Calculated properties

compound	space group	system	theory	remark	result	measured
rock-salt InP	-	Cd-for-In substitution (Cd$_\text{In}$), 1 in every 16 substituted	r²SCAN	-	unit-cell edge length a 5.493 Å; doped-site bond distance d$_{avg}$, averaged over the 6 nearest neighbours 2.783 Å; volumetric strain based on volume per atom -0.055 %	-
FeRu	Pm$\bar{3}$m	-	LDA (VWN)	-	magnetic moment per atom 1.45 μB/atom	-
Be$_{3}$CdSSe$_{3}$	R3m	neutral Cd vacancy (V$_\text{Cd}$), relative to the pure elements, supercell of 32 atoms	SCAN	doubtful: it includes the strain energy of another functional's geometry	E$_{f}$ 2.78 eV	-
HgTe	F-43m	-	PBEsol+D3	-	computed VBM–CBM gap 0.00 eV	band gap 0.0 eV (zincblende, 298 K, zero-gap, direct)
α-GeSe	Pnma	ultrathin sheet, 3-layer stack	HSE03	-	ionisation energy 4.75 eV	GeSe (orthorhombic (GeS-type, Pnma)): ionisation energy 5.47 eV (photoemission)
MgAs$_{2}$O$_{6}$	P4$_{2}$/mnm	-	MACE-MPA-0 (machine-learned potential)	-	heat of formation -1.65 eV per atom	-
diamond cubic Si	-	neutral single vacancy (V$_\text{Si}$), 54 atoms per supercell	GGA-PBE	-	average displacement of first-nearest-neighbor atoms away from the defect site -0.099 Å; maximum atomic displacement in the host lattice 0.099 Å	-
zinc-blende AlAs	-	neutral interstitial Al (Al$_\text{i}$), 54 atoms per supercell	GGA-PBEsol	-	maximum atomic displacement in the host lattice 0.133 Å	-